Simulation summary

monoclinic NaGaCl3Br (Cm, no. 8) by hybrid DFT (HSE06) => computed smallest direct gap 5.370 eV
rhombohedral LaInS2 (R-3m, no. 166), at 0.5 GPa by DFT (PBEsol) => computed smallest direct gap 1.665 eV
rhombohedral In2S2Se (R-3m, no. 166) by r2SCAN+D3(BJ) => computed smallest direct gap 1.048 eV
tetragonal Mg3BeN2O (P4/mmm, no. 123) by hybrid DFT (HSE06) => computed smallest direct gap 2.553 eV, shear modulus (Hill average) 75.25 GPa, Young's modulus (Hill average) 190.9 GPa, elastic constant C11 301.4 GPa, elastic constant C12 23.16 GPa, elastic constant C13 64.15 GPa
rhombohedral C3H12GaN (R3m, no. 160) by HSE06+D3(BJ) => computed smallest direct gap 7.013 eV
brownmillerite dicalcium aluminate, at 2 GPa by hybrid DFT (HSE06) => computed smallest direct gap 5.368 eV
triclinic C2H18CdN2O12S2 (P-1, no. 2), at 0.5 GPa by HSE06+D3(BJ) => computed smallest direct gap 6.650 eV
monoclinic C6H4N2O (P21/c, no. 14), at 2 GPa by rVV10 => computed smallest direct gap 2.308 eV
AgGaCl4 (P-1) by HSEsol => computed smallest direct gap 4.519 eV
monoclinic C6H10Se6 (C2, no. 5), at 6 GPa by GW (G₀W₀@HSE06) => computed smallest direct gap 2.435 eV
tetragonal calcium squarate (I41/amd, no. 141), [100] axis strained uniaxially by +0.8% by PBEsol+D3(BJ) => computed smallest direct gap 3.980 eV
trigonal Sn4TeS7 (P3m1, no. 156), (0001) biaxial strain, ε_∥ = +3%, ε_⊥ = 0 by HISS => computed smallest direct gap 1.889 eV, hole mass (harmonic mean over directions) 0.559 m_e
tetragonal Rb4WO5 (I4, no. 79), fixed Cs4WO5 cell by hybrid DFT (HSE06) => computed smallest direct gap 3.449 eV
monoclinic HgMg2Zn2SeTe4 (Cm, no. 8), +1% isotropic strain within the (010) plane by DFT (r2SCAN) => computed smallest direct gap 0.654 eV
Rb2SnSe2O8 (R-3m) by DSH => computed smallest direct gap 6.399 eV
rhombohedral Rb2InBiCl6 (R3, no. 146), fixed K2InBiCl6 cell by DD-r2SCANH => computed smallest direct gap 3.524 eV
tetragonal Li10SiP2Se12 (P42mc, no. 105), [100] axis strained uniaxially by -1% by DFT (r2SCAN) => computed smallest direct gap 1.934 eV
pyrochlore bismuth pyrostannate (Fd-3m, no. 227), [110] axis strained uniaxially by -1% by M08-SO => computed smallest direct gap 6.637 eV, median energy of the optical transitions 10.37 eV
monoclinic K2PbSnGeSe4 (Cm, no. 8) by DFT (r2SCAN) => computed smallest direct gap 1.202 eV
hexagonal calcium phosphide (P63/mmc, no. 194) by DFT (LDA) => computed smallest direct gap 1.552 eV
kesterite CZGS by hybrid DFT (HSE06) => computed smallest direct gap 2.000 eV, hole mass (harmonic mean over directions) 0.536 m_e, shear modulus (Hill average) 35.44 GPa, Young's modulus (Hill average) 91.99 GPa, elastic constant C11 104.3 GPa, elastic constant C12 59.27 GPa; vs observed: band gap 2.25 eV (single crystal, spectroscopic ellipsometry at room temperature)
Ca4SbAsBr2 (I-4m2) by AM05 => computed smallest direct gap 1.289 eV
Xe (Im-3m) by GW (G₀W₀@PBEsol) => computed smallest direct gap 9.516 eV; vs observed: Xe (fcc, Fm-3m): band gap 9.3 eV
triclinic AlIn2Se3 (P1, no. 1), [010] axis strained uniaxially by +3.6% by sX-LDA => computed smallest direct gap 1.142 eV